Simulation summary

MS2 gives a nanosheet of ScInSb2Te6 a calculated band-gap energy of 0.19 eV.
DFT (LDA) gives beta-gallium nitride a mh* (harmonic average over directions) of 0.362 mₑ. When GaN (hexagonal, P63mc) is measured, the hole mass is 0.6 m_e (298 K).
HSE06@PBE predicts that orthorhombic La2YTaO7 [Cmmm] (at 10 GPa) has a calculated direct band gap of 4.628 eV.
PBE+U gives tetragonal MgCoNbO4 [P4122] an average volume per atom of 11.6 Å³ per atom.
DFT-PBEsol gives rhombohedral Ga2NP [R3m] a density of states within about 0.2 eV of the Fermi energy of 0.079 states/eV per atom.
DFT-PBEsol predicts that orthorhombic MnCoPtNi [Pmmm] (-1.5% biaxial strain in the (001) plane) has a unit-cell parameter a of 3.534 Å, a unit cell dimension b of 3.556 Å, a cell length c of 3.720 Å, a density of 13.06 g/cm^3, a mean NN distance of 2.507 Å and a minimum first-shell coordination distance d_min of Pt of 2.507 Å.
GLLB-SC gives orthorhombic Ga2AlAs3 [Imm2] a calculated band-gap energy of 1.73 eV.
MACE-MPA-0 (machine-learned potential) predicts that MgCu2-type CaAl2 has a G_VRH of 41.02 GPa, a VRH-averaged elastic modulus E of 99.11 GPa, an elastic stiffness constant C11 of 109.6 GPa, an elastic stiffness constant C12 of 30.13 GPa, an elastic stiffness constant C44 of 41.91 GPa and a νH of 0.208. When it is measured, the Young's modulus is 85.5 GPa (nanoindentation) and the C11 is 97 GPa.
PET-OMat-S (machine-learned potential) gives Ta2C [R-3m] (remark: without LO-TO splitting) a highest Γ-point phonon frequency of 666 cm⁻¹.
DFT-PBE predicts that Ni5S8 [C2/m] (+2% biaxial strain in the (001) plane, other dimensions held) has a calculated band-gap energy of 0.00 eV.
r2SCAN+rVV10 predicts that tetragonal ordered Mg0.25Zn0.75O [P-4m2] has an average volume per atom of 11.7 Å³ per atom.
HSE06@PBE predicts that monoclinic GaAl2P2As [Cm] (+3% biaxial strain in the (001) plane, other dimensions held) has a calculated direct band gap of 1.924 eV.
GW (G0W0@PBEsol) gives orthorhombic TiGeO4 [Cmmm] (at 2.5 GPa) a calculated band-gap energy of 3.00 eV.
vdW-DF predicts that monoclinic ordered MoSSe0.5Te0.5 [Pm] has an electron effective mass of 0.71 mₑ.
PET-OMat-S (machine-learned potential) gives orthorhombic Cs4Si3S3 [Fmm2] an average volume per atom of 36.9 Å³ per atom.
DFT-r2SCAN predicts that a nanosheet of Mn2AsPS6 (+3% biaxial strain in its plane) (remark: doubtful) has an elastic strain energy of 15.32 meV/atom.
DFT-PBEsol gives MgNb2O6 [P21212] (remark: doubtful) an electron effective mass of 1.64 mₑ.
mBJ predicts that Ta3NbN4O4 [Cm] (+3% biaxial strain in the (001) plane, other dimensions held) has an electron effective mass of 1.44 mₑ.
HSE06@PBE predicts that ferroelectric lithium tantalate [R3c] has a calculated band-gap energy of 5.65 eV. When LiTaO3 (R3c) is measured, the band gap is 4.7 eV.
DFT-PBEsol predicts that hexagonal Al5C3N [P63/mmc] (-2% uniaxial strain along [0001]) has a mh* (harmonic average over directions) of 0.722 mₑ, an elastic strain energy of 4.476 meV/atom and a uniaxial stress (tension positive) of -6.500 GPa.
PET-OMat-S (machine-learned potential) gives monoclinic In4Ga3P6As [Cm] a G_VRH of 36.06 GPa, a VRH-averaged elastic modulus E of 90.73 GPa, a νH of 0.258, an estimated Vickers hardness (empirical correlation) of 5.445 GPa, a polycrystalline longitudinal sound velocity of 4.944 km s⁻¹ and a transverse sound velocity vt of the polycrystalline aggregate of 2.823 km s⁻¹.
DFT-PBEsol predicts that AlYO3 [P3m1] (at 10 GPa) has a unit-cell parameter a of 3.294 Å, a cell length c of 5.741 Å, a density of 5.045 g/cm^3, a mean NN distance of 1.975 Å and an average of the 7 shortest interatomic distances from the Al site of 2.178 Å. In experiments on AlYO3 (orthorhombic, Pnma), the density is 5.35 g/cm³ (single crystal, undoped).
SCAN gives beta-Sn3N4 [P63/m] an average volume per atom of 16.6 Å³ per atom.
GFN1-xTB (tight binding) predicts that GaAl2P3 [Cmc21] (Cmc21 order with 44% unlike pairs) has an energy relative to the Cm ordering of 1.686 meV/atom.
PBE+U gives Pb5V4SnO15 [Cm] a net magnetization of 0.00 μB per atom.
B3LYP gives trigonal CaCd2As2 [P-3m1] (on the lattice of CaCd2P2) a calculated band-gap energy of 1.77 eV.
DFT-PBE gives tetragonal ordered Ga0.5Al0.5P [P-4m2] (on the lattice of InAlP2) a mean NN distance of 2.474 Å and an average of the 4 shortest interatomic distances from the Ga site of 2.485 Å.
MACE-MPA-0+D3(BJ) (machine-learned potential) gives orthorhombic Li2Bi2SO3 [Imm2] (remark: without LO-TO splitting) a highest Γ-point phonon frequency of 408 cm⁻¹.
DFT-PBEsol gives rhombohedral BaMgC2O6 [R-3c] a mh* (harmonic average over directions) of 4.606 mₑ.
DFT-PBE predicts that a nanosheet of ordered Hf0.5Ti0.5S3 (-2% biaxial strain in its plane) (remark: doubtful: the gap is so narrow that the bands may be inverted) has a mh* (harmonic average over directions) of 0.363 mₑ.
HSE06@PBE predicts that tetragonal strontium hydride bromide [P4/nmm] has a calculated direct band gap of 4.835 eV.
GFN1-xTB (tight binding) gives orthorhombic ordered InP0.5As0.25Sb0.25 [Pmm2] (remark: without LO-TO splitting) a highest Γ-point phonon frequency of 332 cm⁻¹.